Calculations on LiFeF4 [No. 141] (5 GPa) with PBE (remark: not the ground state) yield a volume of 11 Å³/atom.
Calculations on Mg4H2O5 [No. 164] (+1.5% [1-100] uniaxial strain) with PET-OMAD-S+D3(BJ) (machine-learned potential) yield a volume of 8 Å³/atom.
Calculations on antiperovskite La3AlN [Pm-3m] with PBEsol yield a volume of 25 Å³/atom.
Calculations on L12 SnPt3 [Pm-3m] with r2SCAN+rVV10 yield a volume of 16 Å³/atom. As measured, it has a volume of 16.00 Å³/atom (diffraction).
Calculations on Ga5SbAs4 [R3m] with LDA yield a volume of 24 Å³/atom.
Calculations on Ta3Ni2Zn [Fd-3m] with PBE yield a volume of 15 Å³/atom.
Calculations on CSi3 [No. 115] with PBE yield a volume of 15 Å³/atom.
Calculations on W2ReO9 [No. 65] (-0.75% [100] uniaxial strain) with PBE yield a volume of 14 Å³/atom.